Formula & Symmetry & expt. & Functional & Unit-cell parameter a [angstrom] & Cell parameter along the b axis [angstrom] & Lattice parameter c [angstrom] & Volumetric mass density [g cm⁻³] & Average distance from each atom to its closest neighbor [angstrom] & β (conventional cell) [°] \\
\hline
monoclinic ScOF & P21/c & a = 5.167, b = 5.147, c = 5.248 Å (experimental cell quoted from Mater. Res. Bull. 14, on the paper's own axes) & DFT (r2SCAN) & 5.167 & 5.146 & 5.236 & 3.870 & 2.087 & 99.80 \\